DFT results

1. SrTa2O6 [R32]: r²SCAN mean atomic volume 13.7 A^3/atom; vs experimental value: SrTa2O6 (Pnma): volume 13.12 Å³/atom (diffraction)